V2Sn2S7Se in P3m1 by DFT-r2SCAN → net magnetic moment 0.2 μB per atom
PtNi3Al4 in P4/mmm, +2.4% biaxial strain in the (001) plane, other dimensions held by DFT-PBE → density of states at the Fermi level 0.425 states/eV per atom, energy relative to the unstrained cell 14.25 meV/atom, mean in-plane stress, positive in tension 7.048 GPa
CsCl-type NiMn by rSCAN → net magnetic moment 2.4 μB per atom
BaSr2Ti3O9 in P-3m1 by rigid-ion Morse (force field) → shear modulus (Hill average) 92.46 GPa, Young's modulus (Hill average) 234.1 GPa, elastic constant C11 313.5 GPa, elastic constant C12 104.8 GPa, elastic constant C13 81.66 GPa, elastic constant C33 334.9 GPa
hafnium germanate in Cmmm by DFT-r2SCAN → transverse speed of sound in a polycrystal 3.934 km/s, elastic Debye temperature 587.6 K
Ta2NbCo9 in P-3m1, 10 GPa by DFT-PBEsol → theoretical band gap 0.0 eV
KErH2 in P-3m1, lattice parameters set to KLaH2 values by DFT-PBEsol → net magnetic moment 0.6 μB per atom
silica in I41/amd by vdW-DF-C09 → volume 9 Å³ per atom [measured: SiO2 (P3221): volume = 12.56 Å³/atom (diffraction)]